First-principles data

* orthorhombic MnFe2Pt4Ni5 (space group Pmm2, no. 25), uniaxial [100] strain of -1.5%: PET-OMat-S (machine-learned potential) energy relative to the unstrained structure 1.469 meV/atom, uniaxial stress σ (positive in tension) -2.412 GPa
* hexagonal Li8SnO6 (space group P63cm, no. 185): LDA isotropic shear modulus μ (Hill approximation) 46.08 GPa, Young's modulus (Voigt–Reuss–Hill average) 116.4 GPa, second-order elastic constant C11 137.9 GPa, second-order elastic constant C12 63.96 GPa, second-order elastic constant C13 48.47 GPa
* Ga2AlN3 (space group P63mc): r²SCAN electron band mass 0.22 mₑ
* Hf3ScN4 (space group Pm-3m), on the lattice of Hf3TiN4: AM05 density of states N(E) averaged over approximately E_F ± 0.2 eV 0.248 states/eV per atom
* TlBiSe2 (space group R-3m): r²SCAN atomic volume 30.2 Å3/atom
* B3PAs2 (space group Imm2), +0.8% biaxial strain in the (100) plane: GGA-PBEsol lowest ω_opt(Γ) (< 0 if imaginary) 179.8 cm^-1
* cubic BaTiO3 (space group Pm-3m), -2.4% uniaxial strain along [110], other dimensions held: GW (G0W0 from PBE) computed minimum direct energy gap 3.031 eV; vs expt.: unstrained BaTiO3 (Pm-3m): band gap 3.41 eV (thermal gap from high-temperature equilibrium conductivity (above 600 C), conductivity minimum vs PO2)
* Ge2Y2Te5 (space group P-3m1): r2SCAN+rVV10 electron band mass 0.72 mₑ
* tetragonal Tl2CdSnTe4 (space group I-42m, no. 121): GGA-PBE (remark: doubtful) mean clamped-ion dielectric constant 13.23, isotropically averaged refractive index n(λ → ∞) 3.638
* monoclinic Ta2HfW2C5 (space group C2/m, no. 12): r²SCAN density 14.51 g cm⁻³, mean nearest-neighbour distance 2.177 angstrom, lattice constant a 10.51 angstrom, cell length b 3.141 angstrom, lattice parameter c 7.712 angstrom, β (conventional cell) 119.5 °
* rock-salt YN, (001) in-plane biaxial strain of +0.8%: SCAN energy relative to the unstrained structure 2.654 meV/atom, average in-plane stress (tensile positive) 2.916 GPa
* tetragonal ZrTiO4 (space group P-4m2, no. 115), under 2.5 GPa: GW (G0W0 from PBE) computed VBM–CBM gap 3.86 eV; vs expt.: ZrTiO4 (alloy, Pbcn) at ambient pressure: band gap 3.65 eV (diffuse reflectance at room temperature)
* Ag3Cu5O4 (space group C2): HSE06 computed VBM–CBM gap 1.65 eV
* cubic ScAl3N4 (space group Pm-3m, no. 221), uniaxial [110] strain of +3%: PET-MAD-S 1.6 (machine-learned potential) (remark: without LO-TO splitting) top zone-centre optical mode 747 cm^-1
* cubic LiCa2Ga (space group Fm-3m, no. 225): r²SCAN second-order elastic constant C44 30.85 GPa, Hill-averaged Poisson ratio 0.193, longitudinal sound speed in the polycrystalline material 5.006 km s⁻¹, shear sound speed (polycrystalline) 3.089 km s⁻¹, Debye characteristic temperature from elastic data 341.2 K
* GeCrTe3, sheet: GGA-PBE electron affinity 4.56 eV